Computed values

Tl<sub>2</sub>CrMnCl<sub>6</sub> [No. 123], uniaxial strain ∥ [100]: -1% | DFT-PBE | c lattice constant 9.989 angstrom | volumetric mass density 4.810 g/cm³ | mean NN distance 2.685 angstrom | distance from thallium to the closest atom in its first coordination shell 3.475 angstrom | longest Tl bond length in the first coordination shell 3.606 angstrom | mean lateral strain ε<sub>lat</sub> 0.270 %
Al2PAs [P-4m2] | DFT (r2SCAN) | θ<sub>D</sub> from elastic constants 470.9 K
tungsten trisulphide [No. 129] | DFT-PBE | volumetric mass density 3.469 g/cm³ | mean NN distance 2.227 angstrom | a-axis length 6.368 angstrom | c lattice constant 6.611 angstrom | mean first-shell distance at the S site 2.287 angstrom
cobalt aluminum oxide spinel, ε<sub>biax</sub> = +1.2% in the (001) plane | DFT-PBE | largest on-site spin moment 2.673 μ_B [measured: unstrained CoAl2O4 (spinel, Fd-3m): ordered moment 2.4 μB (powder, for Co, 1.6 K, zero-field 59Co NMR with measured hyperfine coupling)]
Sr<sub>2</sub>MnTeO<sub>6</sub> [No. 87] | DFT-PBE | total magnetic moment per atom 0.50 μB/atom
high tridymite (silicon dioxide), uniaxial strain ∥ [1-100]: -3% | MACE-MPA-0 (machine-learned potential) | strain energy per atom 7.285 meV per atom | uniaxial normal stress (compression negative) -4.417 GPa
germanium carbide [No. 156] | MACE-MPA-0 (machine-learned potential) (remark: without LO-TO splitting) | highest optical phonon frequency at Γ 693 cm^-1
AlBAs<sub>2</sub> [No. 160] | SevenNet-l3i5 (machine-learned potential) (remark: without LO-TO splitting) | highest optical phonon frequency at Γ 579 cm^-1
LaFeSi [P4/nmm], -3% uniaxial strain along [001] | DFT-PBEsol | lowest zone-center optical phonon frequency (negative if imaginary) 98.51 cm^-1
Cd2HgF6 [P-3m1] | DFT (LDA) | direction-averaged hole mass m<sub>h</sub> (harmonic mean) 2.990 m_0
CoPtGeSi [No. 6] | DFT-PBE | N(E<sub>F</sub>) 0.203 states/eV per atom
HfZrO4 [P-4m2], -1% uniaxial strain along [001] | GW (G₀W₀@LDA) | theoretical bandgap 6.01 eV
calcium metaantimonate [No. 162], at the lattice parameters of PbSb<sub>2</sub>O<sub>6</sub> | RPBE | average electron effective mass 0.40 m_0
NiAs-type iron(II) telluride | DFT (r2SCAN) (remark: doubtful) | DOS within ~0.2 eV of E<sub>F</sub> 1.144 states/eV per atom | mean Fermi velocity ⟨v<sub>F</sub>⟩ 2.782 10⁵ m/s
spinel germanium(IV) nitride | HSE06@PBE | theoretical bandgap 3.11 eV
CsKPtCl<sub>3</sub>Br<sub>3</sub> [No. 160] | DFT (r2SCAN) | compression modulus 12 GPa
AuCuO<sub>4</sub>F<sub>2</sub>, two-dimensional structure | hybrid DFT (HSE06) | ionization energy 8.06 eV
SrCo<sub>2</sub>Ti<sub>2</sub>O<sub>8</sub> [No. 148] | PBE+U | enthalpy of formation -2.56 eV atom⁻¹
WMoS<sub>4</sub> [No. 187], ε<sub>biax</sub> = -1% in the (0001) plane | PET-OMat-S+D3(BJ) (machine-learned potential) (remark: without LO-TO splitting) | highest optical phonon frequency at Γ 463 cm^-1
Au8SbAs3 [Amm2] | PBE+D3(BJ)+SOC | DOS within ~0.4 eV of E<sub>F</sub> 0.431 states/eV per atom
NbSiC<sub>2</sub> [No. 156] | DFT-PBEsol | atomic volume 12.1 Å³/atom
In<sub>4</sub>As<sub>3</sub>P [No. 215], uniaxial strain ∥ [001]: +2.25% | DFT-PBEsol | atomic volume 27.7 Å³/atom
CsMgBiH<sub>6</sub> [No. 156] | r2SCAN+D3(BJ) | atomic volume 19.1 Å³/atom
α-germanium monotelluride, ε<sub>biax</sub> = -1.6% in the (10-10) plane | hybrid DFT (HSE06) | theoretical bandgap 0.46 eV [measured: unstrained GeTe (R3m): optical gap 0.8 eV (crystalline, approximate absorption edge, probably Burstein-shifted above the true gap)]
PAsO<sub>4</sub> [No. 62], biaxially strained by -2.4% in the (001) plane, cell otherwise fixed | PBE+D3(BJ) | mean NN distance 1.590 angstrom | distance from arsenic to the closest atom in its first coordination shell 1.829 angstrom | longest As bond length in the first coordination shell 1.836 angstrom
rock-salt MgSe [Fm-3m] | DFT-PBEsol | compression modulus 65 GPa [measured: bulk modulus 62.8 GPa (powder, energy-dispersive X-ray diffraction under pressure)]
TaNbW2 [Pmmm] | DFT-PBEsol (remark: without LO-TO splitting) | highest optical phonon frequency at Γ 258 cm^-1
Sn<sub>2</sub>GeSi [No. 115], uniaxial strain ∥ [110]: +0.5% | LAK | strain energy per atom 0.170 meV per atom | uniaxial normal stress (compression negative) 0.372 GPa
V<sub>4</sub>CrN<sub>5</sub> [No. 87] | SevenNet-l3i5 (machine-learned potential) | C<sub>44</sub> 22.98 GPa | ν (Hill average) 0.395
La<sub>3</sub>ScO<sub>6</sub> [No. 156] | SevenNet-0 (machine-learned potential) | enthalpy of formation -3.39 eV atom⁻¹
Ta<sub>3</sub>MoO<sub>6</sub> [No. 146] | SCAN | theoretical bandgap 0.00 eV
chromium metal [No. 229] | CHGNet 0.3.0 (machine-learned potential) | atomic volume 11.7 Å³/atom [measured: volume 11.99 Å³/atom (diffraction)]